DFT results

compound & space group & case & lab value & functional & remark & calculated band gap [eV] \\
\hline
hexagonal MgZn & #194 & +2% (0001) biaxial strain & unstrained MgZn (oP4 (AuCd type), Pmma): band gap 0 eV (a metal, no gap) & PBEsol & - & 0.00 \\
cubic Se & #221 & optimized from Pm-3m input geometry & Se (grey (trigonal), P3121): band gap 1.8 eV & r2SCAN+D4 & - & 0.00 \\
α-GaN & - & - & band gap 3.42 eV (direct) & r2SCAN & - & 2.30 \\
rhombohedral NiPSe3 & #146 & +0.75% (0001) biaxial strain & unstrained NiPSe3 (C2/m): optical gap 1.2 eV & r2SCAN+rVV10 & - & 1.24 \\
double perovskite Sr2ZnTeO6 & #87 & - & Sr2ZnTeO6 (C2/m): band gap 4.14 eV (powder, 298 K, diffuse reflectance) & PBEsol & - & 1.67 \\
GaAl2Sb3 & Imm2 & - & - & r2SCAN & - & 1.05 \\
rhombohedral ScAlO3 & #155 & - & - & vdW-DF & - & 4.45 \\
tetragonal AgAu2N & #123 & - & - & LAK & - & 0.30 \\
monoclinic Pd2TeSe3 & #7 & under biaxial strain of -4.5% in the (001) plane, other dimensions fixed & - & optB86b-vdW & - & 0.00 \\
orthorhombic W2Mo & #69 & - & - & MS2 & - & 0.00 \\
monoclinic AuCu5Sn6 & #12 & +3% (010) biaxial strain & - & PBE & - & 0.00 \\
monoclinic MgZnGe2O4 & #6 & Pm-type order, 58% pairs of dissimilar atoms & - & HSE06@PBE & - & 1.92 \\
cubic LaAlO3 & #221 & - & LaAlO3 (R-3c): band gap 5.6 eV (single crystal, optical measurement) & PBEsol & - & 3.43 \\
Sb4As3I3 & C2/m & +1% biaxial strain in the (001) plane & - & PBE+D3(BJ) & - & 0.00 \\
orthorhombic SiC & #25 & +1.2% (010) biaxial strain & SiC (4H, P63mc): band gap 3.28 eV (p-type) & GFN1-xTB (tight binding) & - & 0.00 \\
tetragonal TiTaRu2 & #123 & -1% (110) biaxial strain & - & AM05 & - & 0.00 \\
trigonal InScN2 & #156 & - & - & r2SCAN & - & 1.51 \\
hexagonal NiCuIn & #194 & - & - & WC & - & 0.00 \\
Ba2AlTaO6 & Fm-3m & started as R-3 & - & HSE06@PBE & - & 5.48 \\
spinel Lu2CdS4 & - & - & band gap 2.5 eV (powder, 300 K, optical) & HSE06@PBE & - & 2.17 \\
monoclinic GeSi2 & #8 & - & - & B3LYP & doubtful: the step to a band edge, which was taken from another method's bands, may not hold here & 1.47 \\
Cs2Au2Br3Cl3 & Fmm2 & -3.6% biaxial strain in the (100) plane & - & PBE & - & 0.44 \\
orthorhombic BaPbTi2O6 & #25 & at the lattice parameters of BaPbZr2O6 & - & r2SCAN & - & 2.13 \\
orthorhombic Mg2Zn2SeTe3 & #42 & -1% [100] uniaxial strain & - & r2SCAN & - & 2.03 \\